In experiments on BN (hexagonal (h-BN), P63/mmc), the smallest direct gap is 6.4 eV (film, 300 K, photocurrent spectroscopy). Calculations on h-boron nitride (space group P6<sub>3</sub>/mmc) (-4.5% biaxial strain in the (0001) plane, other dimensions held) with GW (G₀W₀@PBEsol) yield a calculated smallest direct gap of 5.687 eV.
With DFT (PBEsol), we obtain for Mg<sub>3</sub>BeTeS<sub>3</sub> (space group Amm2) (remark: without LO-TO splitting) a highest zone-center phonon of 498 cm-1.
With r2SCAN meta-GGA, we obtain for ScAgNiGa (space group P63mc) a volume of 16 Å³/atom.
With PET-OMat-S (machine-learned potential), we obtain for UPdBi2 (space group P4/nmm) a volume of 25 Å³/atom.
With r2SCAN meta-GGA, we obtain for VMo<sub>3</sub>Se<sub>4</sub>Te<sub>4</sub> (space group Pm) a density of states within about 0.4 eV of the Fermi level of 0.357 states/eV per atom.
With DFT (PBEsol), we obtain for BaFCl (space group P4/nmm) a calculated smallest direct gap of 5.225 eV.
In the lab, CS2 (Cmce) shows a highest zone-centre phonon of 1530 cm⁻¹ (ATR infrared). With r2SCAN+rVV10, we obtain for carbon bisulfide (space group P4<sub>2</sub>/mnm) (remark: without LO-TO splitting) a highest zone-center phonon of 1538 cm-1.
With r2SCAN meta-GGA, we obtain for Pb<sub>2</sub>Ca<sub>2</sub>SbPAs<sub>2</sub> (space group P1) a volume of 31 Å³/atom.
With DFT (PBEsol), we obtain for CdAg<sub>2</sub>SiSTe<sub>3</sub> (space group P1) (P1 order with 67% unlike pairs) a calculated band gap of 0.6 eV.
With HSE06 hybrid DFT, we obtain for AlAu<sub>2</sub>BSe<sub>4</sub> (space group I-4) a calculated band gap of 1.3 eV.
In experiments on BiCuOS0.5Se0.5 (alloy, P4/nmm), the band gap is 0.89 eV (infrared diffuse reflectance). With r2SCAN+D4, we obtain for Bi<sub>2</sub>Cu<sub>2</sub>O<sub>2</sub>SSe (space group P4mm) a calculated smallest direct gap of 0.857 eV.
With evGW0@r2SCAN, we obtain for BaCaZr2O6 (space group P4/mmm) a calculated band gap of 5.2 eV.